Formula	Space group	System	Method	Remark	Result	measured
ScHfSnN	P-3m1, #164	-	r²SCAN+SOC	-	formation enthalpy -1.26 eV atom⁻¹	-
TiNiSi	P63mc, #186	-	DFT-HSE06	-	average DOS within approximately ±0.2 eV of the Fermi level 0.208 states/eV per atom; Voigt–Reuss–Hill shear modulus 111.5 GPa; VRH-averaged elastic modulus E 276.7 GPa; C11 349.5 GPa; C12 129.3 GPa; C13 98.96 GPa	-
cubic boron arsenide	F-43m, #216	uniaxial strain ε = -1.5% along [001]	DFT-PBEsol	without LO-TO splitting	highest Γ-point phonon frequency 698 cm^-1	unstrained BAs (zinc blende, F-43m): highest zone-centre phonon 698 cm⁻¹ (single crystal, 294 K, Raman spectroscopy)
Sr4AsBiO	I4mm, #107	same cell size and shape as Sr4PBiO	r²SCAN-L	-	calculated E_g 1.34 eV	-
MgCd2Zn2Se5	R3m, #160	-	DFT-HSE06	-	calculated smallest direct gap 1.985 eV	-
SrRhGa	P4/nmm, #129	(001)-plane biaxial strain: +1.5%, cell clamped out of plane	DFT-HSE06	-	lowest zone-center optical phonon frequency (negative if imaginary) 89.08 cm^-1	-
Y3InCu4O8	R-3m, #166	-	DFT-PBEsol	-	Debye temperature from elastic wave velocities 344.0 K	-
In4P2AsSb	P3m1, #156	-	DFT (LDA)	-	lowest zone-center optical phonon frequency (negative if imaginary) 30.37 cm^-1	-
PdV	Pm-3m, #221	-	HSEsol	-	total magnetic moment per atom 1.48 Bohr magnetons per atom	-
Mg4ZnO5	I4/m, #87	-	DFT-PBEsol	-	volume per atom 9.4 Å³ per atom	-
Cu4Hg2SiGeS8	Pm	-0.5% uniaxial strain along [100]	DFT-r2SCAN	-	lowest zone-center optical phonon frequency (negative if imaginary) 32.25 cm^-1	-
CrSbF6	R-3, #148	sheared by +4.5% between the [1-100] and [0001] axes	DFT-HSE06	doubtful: the k-points may have missed a band edge, or a crossing of bands	calculated E_g 4.33 eV	-
BaPdAlIn	R3m, #160	-	DFT-PBEsol	-	calculated E_g 0.00 eV	-
Sr6SnGeNF	F-43m	-	DFT-PBEsol	-	longitudinal wave speed c_L in a polycrystal 4.298 km s⁻¹; polycrystalline transverse sound velocity 2.679 km s⁻¹; Debye temperature from elastic wave velocities 293.8 K	-
AgAlS2	P3m1	-1% biaxial strain in the (10-10) plane	DFT-r2SCAN	-	strain energy E_s 2.007 meV atom⁻¹; average in-plane stress (σ_xx + σ_yy)/2 (tensile > 0) -1.764 GPa	-
In2Al2P3As	P-4m2, #115	uniaxial strain ε = +3% along [110]	DFT-r2SCAN	-	calculated E_g 1.45 eV	-
FeCo3Pt2	P2/m, #10	-	WC	-	calculated E_g 0.00 eV	-
MgWPd6	P4/mmm, #123	-	PET-OMAD-S (machine-learned potential)	-	C44 101.0 GPa; Poisson's ratio (Hill) 0.299; longitudinal wave speed c_L in a polycrystal 4.941 km s⁻¹; polycrystalline transverse sound velocity 2.646 km s⁻¹; Debye temperature from elastic wave velocities 358.8 K	-
Ti3CoRh2	P4/mmm, #123	-	BEEF-vdW	doubtful	degree of spin polarisation around E_F 8.83 %	-
Tl2AsPF8	C2, #5	-	PET-MAD-S 1.6 (machine-learned potential)	-	formation enthalpy -2.22 eV atom⁻¹	-
Ga5NP4	I-4, #82	-	DFT-PBEsol	-	static k value 13.5	-
Ge4Sn	R3m, #160	-	DFT-r2SCAN	-	lowest zone-center optical phonon frequency (negative if imaginary) 38.94 cm^-1	-
VPd3	Pm-3m	+2.25% uniaxial strain along [111]	DFT-HSE06	not the ground state; doubtful	total magnetic moment per atom 0.54 Bohr magnetons per atom	-
ZrNiCuSi2	I-4m2, #119	uniaxial strain ε = +1.2% along [100]	DFT-r2SCAN	-	lowest zone-center optical phonon frequency (negative if imaginary) 158.1 cm^-1	-